Calculated properties

With PET-OMat-S+D3(BJ) (machine-learned potential), we obtain for ceria (ceric oxide) (space group Fm-3m) (+1% biaxial strain parallel to (001)) a directionally averaged lattice thermal conductivity κ_L at 300 K of 11.89 W/mK, an in-plane (⊥ c) lattice thermal conductivity at 300 K of 11.42 W/mK, a κ_L,c(300 K) of 12.84 W/mK and a direction-averaged lattice contribution to the thermal conductivity at 300 K with every element isotopically pure of 11.91 W/mK. Experiment gives unstrained CeO2 (Fm-3m) a thermal conductivity of 11.5 W/(m K) (ceramic, 311 K, bulk density 6.20 g/cm3, not fully dense), a thermal conductivity of 12.1 W/(m K) (ceramic, 99+% pure, density 7.0 g/cm3) and a thermal conductivity of 12 W/(m K) (300 K, technical insulator ceramic, not fully dense).
With HISS+SOC, we obtain for TiTaPd2Si2 (space group Amm2) a density of electronic states g(E) within roughly 0.2 eV on either side of the Fermi level of 0.412 states/eV per atom.
Calculations on F6 Sn1 Sr1 (space group P312) (+3.6% [11-20]/[1-100] shear strain) with DFT (PBEsol) (remark: without LO-TO splitting) yield a highest phonon wavenumber at q = 0 (without LO–TO splitting) of 570 cm⁻¹.
Calculations on Br1 Cs2 I1 O8 (space group I-4m2) with DFT (r2SCAN) yield a unit-cell parameter a of 5.875 Å, a lattice constant c of 14.76 Å, a theoretical density of 3.915 g/cc, a mean distance to the closest neighbouring atom of 1.938 Å, a shortest I–X distance (X in the first shell) of 1.774 Å and a longest center-to-vertex distance in the I coordination polyhedron of 1.774 Å.
Calculations on Ag1 In1 O5 S1 (space group C2/c) with DFT (r2SCAN) yield a total (electronic + ionic) dielectric constant of 12.1.
With TASK, we obtain for Ge1 In4 S1 Te6 (space group P-3m1) (fixed GeAs4STe6 cell) a calculated band gap E_g of 0.00 eV.
With DFT (r2SCAN), we obtain for WMoSi (space group Pmmn) an intrinsic resistivity at 300 K of 24.9 micro-ohm cm.
With DFT (PBEsol), we obtain for ordered AlP0.5As0.5 (space group P3m1) (+1.5% strain applied along the [0001] axis) a total (electronic + ionic) dielectric constant of 11.1.
Calculations on ordered Hf0.2Ti0.8Se2 (space group P-3m1) with rVV10 yield an enthalpy of formation of -1.11 eV per atom.
Calculations on Li2 Mg1 Se4 Sn1 (space group P2/m) with hybrid DFT (HSE06) yield a calculated band gap E_g of 0.58 eV. Experimentally, Li2 Mg1 Se4 Sn1 (orthorhombic diamond-like, Pmn21) has a band gap of 2.62 eV (powder, 300 K, UV-vis-NIR diffuse reflectance).
Calculations on Ga1 Mg1 Ni2 (space group P4/mmm) (fixed MgPd2Ga cell) with DFT (r2SCAN) yield a minimum optical phonon frequency ω_min at the Γ point (imaginary modes negative) of 82.57 cm⁻¹.
With BEEF-vdW, we obtain for Co1 Ga1 Hf1 Ni1 (space group Imm2) an average volume per atom of 13.9 A^3/atom.